Computed values

We ran r2SCAN meta-GGA on monoclinic CdSbO2F (space group P2_1/m) and found that its r2SCAN gap without SOC is 2.59 eV. We ran r2SCAN meta-GGA on tetragonal germanium(IV) fluoride (GeF4) (space group I4/mmm) and found that its r2SCAN gap without SOC is 4.90 eV. When tetragonal RbKSrH4 (space group I4mm) is calculated with r2SCAN meta-GGA, the r2SCAN gap without SOC is 3.46 eV. We ran r2SCAN meta-GGA on orthorhombic scandium orthoniobate (ScNbO4) (space group Cmmm) and found that its r2SCAN gap without SOC is 2.58 eV. Experimentally, ScNbO4 (monoclinic wolframite-type, P2/c) has a band gap of 4.8 eV (powder, UV-vis diffuse reflectance). When rhombohedral C6H12PN3S (space group R3m) is calculated with r2SCAN meta-GGA, the r2SCAN gap without SOC is 4.60 eV. We ran r2SCAN meta-GGA on CsKLiBr3 (space group Cmcm) and found that its r2SCAN gap without SOC is 5.13 eV. When rhombohedral MgCdTi2O6 (space group R3) is calculated with r2SCAN meta-GGA, the r2SCAN gap without SOC is 3.63 eV. We ran r2SCAN meta-GGA on triclinic C13H10BrN5O8 (space group P1) and found that its r2SCAN gap without SOC is 2.11 eV. We ran r2SCAN meta-GGA on monoclinic Ga2AlTe3 (space group C2/m) and found that its r2SCAN gap without SOC is 1.29 eV. We ran r2SCAN meta-GGA on cubic K2ScGaF6 (space group Fm-3m) and found that its r2SCAN gap without SOC is 4.25 eV. We ran r2SCAN meta-GGA on Ca2Sb (space group I4/mmm) and found that its r2SCAN gap without SOC is 0.09 eV. When ZrRuI6 (space group P31m) is calculated with r2SCAN meta-GGA, the r2SCAN gap without SOC is 1.39 eV. We ran r2SCAN meta-GGA on orthorhombic methyl cyanide (C2H3N) (space group Cmc2_1) and found that its r2SCAN gap without SOC is 6.78 eV. When triclinic C42H24N4 (space group P-1) is calculated with r2SCAN meta-GGA, the r2SCAN gap without SOC is 0.59 eV. When trigonal RbLiPtBr6 (space group P312) is calculated with r2SCAN meta-GGA, the r2SCAN gap without SOC is 1.93 eV. We ran r2SCAN meta-GGA on orthorhombic YIn2IO8 (space group Cmmm) and found that its r2SCAN gap without SOC is 0.83 eV. When orthorhombic Rb4P2Se6·4H2O (space group Pnnm) is calculated with r2SCAN meta-GGA, the r2SCAN gap without SOC is 1.87 eV. We ran r2SCAN meta-GGA on K3Tl(SO4)2 (space group P-3m1) and found that its r2SCAN gap without SOC is 4.40 eV. We ran r2SCAN meta-GGA on orthorhombic Ba2SnSe3F2 (space group Pnma) and found that its r2SCAN gap without SOC is 2.21 eV. When Ba2SnSe3F2 (orthorhombic) is measured, the band gap is 2.49 eV. We ran r2SCAN meta-GGA on monoclinic C14H12Cl2Te2 (space group C2/c) and found that its r2SCAN gap without SOC is 2.25 eV. When Rb2TlScF6 (space group R-3) is calculated with r2SCAN meta-GGA, the r2SCAN gap without SOC is 5.44 eV. When CsClF4 (space group I4/mcm) is calculated with r2SCAN meta-GGA, the r2SCAN gap without SOC is 4.11 eV. When tetragonal KInBrCl (space group P4mm) is calculated with r2SCAN meta-GGA, the r2SCAN gap without SOC is 1.75 eV. We ran r2SCAN meta-GGA on triclinic C15H18N2O (space group P1) and found that its r2SCAN gap without SOC is 3.80 eV. When monoclinic Li2Nb4O11 (space group C2/m) is calculated with r2SCAN meta-GGA, the r2SCAN gap without SOC is 3.10 eV. We ran r2SCAN meta-GGA on Tl2BaTa2O7 (space group I4/mmm) and found that its r2SCAN gap without SOC is 2.28 eV. We ran r2SCAN meta-GGA on orthorhombic C6H8BrN (space group Pnma) and found that its r2SCAN gap without SOC is 3.02 eV. When monoclinic RbTaCl6 (space group C2/c) is calculated with r2SCAN meta-GGA, the r2SCAN gap without SOC is 3.10 eV. When hexagonal calcium difluoride (CaF2) (space group P-62m) is calculated with r2SCAN meta-GGA, the r2SCAN gap without SOC is 7.86 eV. Measurements on CaF2 (Fm-3m) find a band gap of 11.92 eV. When monoclinic C18H20N6O10 (space group C2) is calculated with r2SCAN meta-GGA, the r2SCAN gap without SOC is 2.11 eV. We ran r2SCAN meta-GGA on trigonal CsNaPtCl6 (space group P312) and found that its r2SCAN gap without SOC is 2.53 eV. We ran r2SCAN meta-GGA on orthorhombic PbCdZnO4 (space group Imma) and found that its r2SCAN gap without SOC is 0.22 eV.